Computed values

CuHg₂GaSe₄ (I4̄) by SevenNet-0 (machine-learned potential) => shear modulus (Hill average) 13.86 GPa, Young's modulus (Hill average) 38.02 GPa, elastic constant C11 61.87 GPa, elastic constant C12 44.30 GPa, elastic constant C13 43.36 GPa, elastic constant C33 58.90 GPa
SiO₂ (Ibam), uniaxial strain ∥ [100]: -3.6%, transverse dimensions constant by PBEsol+D3 => computed smallest direct gap 5.965 eV; vs measured: unstrained SiO2 (P42/mnm): optical gap = 8.75 eV (single crystal, 290 K, optical absorption threshold)